Within hybrid DFT (HSE06), sodium bismuth sulfide (space group R$\bar{3}$m) is found to have a calculated E$_{gap}$ of 2.12 eV. Experimentally, NaBiS2 (alloy, Fm-3m) has a band gap of 1.4 eV (nanostructure, optical absorption).

Ba2Al5 (space group Cmcm) was studied in DFT (r2SCAN), where its enthalpy of formation equals -0.25 eV/atom.

Within r²SCAN+rVV10, Eu$_2$SeCl$_2$ (space group P$\bar{3}$m1) is found to have an enthalpy of formation of -2.59 eV/atom.

Rb2Pt3Se4 (space group Fmmm) was studied in DFT (PBE), where its mass density equals 6.77 g/cc, its energy above the convex hull of competing phases equals -2 meV per atom and its atomization energy per atom equals 3.87 eV/atom.

Within DFT (PBE), La$_5$SbSe$_4$ (space group I4/mmm) (element: F) is found to have a calculated bandgap of the F-filled structure of 0.00 eV.

Within DFT (r2SCAN), Sr2CuO2I (space group R-3m) is found to have a magnetic moment of 0.00 μB per atom.

ordered NaI$_{0.75}$Br$_{0.25}$ (space group Cmcm) was studied in DFT (PBE), where its mass density equals 3.32 g/cc, its energy above the convex hull of competing phases equals 18 meV per atom and its atomization energy per atom equals 2.54 eV/atom.

Cs$_2$Al$_2$SiAs$_4$ (space group P4$_2$/mcm) was studied in r²SCAN+rVV10, where its modulus of rigidity equals 19.2 GPa and its elastic modulus (E) equals 47 GPa.

Within DFT (r2SCAN), Ba3WO3(BO3)2 (space group R3m) is found to have a bulk modulus of 83 GPa.

CoNi$_4$Si (space group Amm2) was studied in DFT (r2SCAN), where its cell volume per atom equals 10.5 Å³/atom.

TlAs$_4$O$_6$F (space group P1) was studied in rev-vdW-DF2, where its mass density equals 4.63 g/cc and its energy above the convex hull of competing phases equals 50 meV per atom.

copper(I) iodide (space group Pa$\bar{3}$) was studied in r²SCAN+rVV10, where its magnetic moment equals 0.00 μB per atom.